DFT results

IrGe (space group No. 216) by MACE-MPA-0 (machine-learned potential) => elastic Debye temperature 146.0 K [expt.: IrGe (Pnma): Debye temperature 160 K (polycrystal, calorimetric, T^3 term of normal-state low-temperature heat capacity)]
ScY2Ga2N5 (space group No. 44), same cell size and shape as ScIn2Ga2N5 by PBEsol => elastic Debye temperature 273.6 K
Sr2Cu2Cr2TeS5 (space group No. 6), same cell size and shape as Ba2Cu2Cr2TeS5 by PBEsol => elastic Debye temperature 285.1 K
ScCoBC (space group No. 6), ordered Pm structure with 100% unlike-atom pairs by MACE-MPA-0 (machine-learned potential) => elastic Debye temperature 635.8 K
Na2BiFeO4 (space group No. 10) by MACE-MPA-0 (machine-learned potential) => elastic Debye temperature 403.1 K
CdMg4SeTe4 (space group No. 44) by PBEsol => elastic Debye temperature 182.7 K, hole mass (harmonic mean over directions) 0.392 m_e
SrAgAs (space group P63/mmc) by r2SCAN => elastic Debye temperature 271.7 K [expt.: Debye temperature 220 K (single crystal, calorimetric, low-temperature Cp/T fit with T^3 and T^5 terms)]
Mg2TiS4 (space group No. 164) by PBEsol => elastic Debye temperature 334.1 K
LiFeSe2 (space group No. 186) by SevenNet-0 (machine-learned potential) => elastic Debye temperature 243.3 K
VCuGa2 (space group P4/mmm) by PBEsol => elastic Debye temperature 446.8 K
Cs2NiBr5 (space group P4/mmm) by r2SCAN => elastic Debye temperature 134.1 K
TaSn2 (space group P6422) by PET-OMAD-S (machine-learned potential) => elastic Debye temperature 302.9 K
La4PTe2Se (space group No. 10) by HSE06 => elastic Debye temperature 256.4 K
Mg2AlSi2 (space group No. 71) by r2SCAN => elastic Debye temperature 452.3 K
VRu (space group No. 74) by PET-OMat-S (machine-learned potential) => elastic Debye temperature 458.4 K
SrPd3B (space group No. 74) by r2SCAN => elastic Debye temperature 275.1 K
potassium cyanide (space group No. 9), 0.5 GPa by PBEsol => elastic Debye temperature 166.6 K [expt.: KCN (NaCl structure, Fm-3m) at ambient pressure: Debye temperature 123 K (from elastic constants, from measured elastic constants)]
kesterite copper zinc germanium sulfide by PBEsol => elastic Debye temperature 363.2 K [expt.: Cu2ZnGeS4 (I-42m): Debye temperature 340 K (polycrystal, from elastic constants, from ultrasonic pulse-echo speeds of sound)]
SrLa2S2F4 (space group No. 139) by r2SCAN => elastic Debye temperature 384.1 K
Sr2Mg2ZnHg3Si4 (space group No. 8) by r2SCAN => elastic Debye temperature 231.9 K
PdAuSb2 (space group No. 164), 2 GPa by WC => elastic Debye temperature 169.2 K
BaSrCaLaTe4 (space group No. 10) by PBEsol => elastic Debye temperature 207.5 K
Sc5BiSe4 (space group No. 71) by PBEsol => elastic Debye temperature 317.3 K
SrEu4Ag5 (space group No. 123), same cell size and shape as SrCa4Ag5 by PBEsol => elastic Debye temperature 178.7 K